DFT results

[DFT-LDA] Sr2NiGe (R3m) (remark: doubtful: it includes the strain energy of another functional's geometry): formation energy per atom = -0.42 eV per atom
[r2SCAN meta-GGA] ZnAg₂AsS₄ (I-4, tetragonal), V(Zn)⁰ defect, periodic cell with 32 atoms: density of states within about 0.4 eV of the Fermi energy = 0.284 states/eV per atom
[DFT-LDA] InSiTe₃ (P-31m, trigonal), Bi(In) defect, substitution level 1/6: calculated widest band gap in the vicinity of the Fermi level = 0.330 eV, calculated HOMO-LUMO energy gap ΔEHL = 0.330 eV
[HSE12] SrAs₂S₆ (P-31m, trigonal): directional harmonic mean hole mass ⟨1/mh*⟩⁻¹ = 0.608 mₑ
[r2SCAN meta-GGA] In4Ga3AlP8 (Pm): unit-cell parameter a = 6.944 Å, b = 4.003 Å, lattice parameter c = 13.21 Å
[HISS] yttrium(III) telluride (Y₂Te₃) (Fddd, orthorhombic), (001) slab, slab thickness = 6.4 Å: calculated direct band gap = 2.148 eV
[GGA-PBEsol] Ga₅Mn₂ (P4/mbm, tetragonal): magnetic moment per atom = 0.58 μB per atom [lab value: saturation moment per atom 0.3871 μB (magnetisation measurement)]
[EAM (force field)] AuPd₂Zr₂ (Cmcm, orthorhombic): Voigt–Reuss–Hill shear modulus = 22.93 GPa, Hill-averaged Young's modulus = 65.40 GPa, Hill-averaged Poisson ratio = 0.426, longitudinal sound speed in the polycrystalline material = 4.177 km/s, transverse elastic wave velocity in the polycrystal = 1.497 km/s, θD^el = 189.0 K
[r2SCAN meta-GGA] cubic scandium oxide (Ia-3, cubic), Br(O) defect, substitution level 1/24: net spin magnetic moment per cell = 1 Bohr magnetons, largest single-site spin moment (m_max) = 0.160 Bohr magnetons
[MS0] RhV₆Si (Pm-3, cubic), Sn(Si) defect, substitution level 1/4: density of states within about 0.4 eV of the Fermi energy = 1.006 states/eV per atom
[GGA-PBEsol] (110) Ru₂VMg surface (P4/mmm, tetragonal), slab thickness = 4.2 Å: vacuum work function = 4.61 eV
[r2SCAN meta-GGA] PdSrF₆ (R-3, rhombohedral), Srᵢ⁰ defect, periodic cell with 32 atoms: net spin magnetic moment per cell = 2 Bohr magnetons, largest single-site spin moment (m_max) = 1.476 Bohr magnetons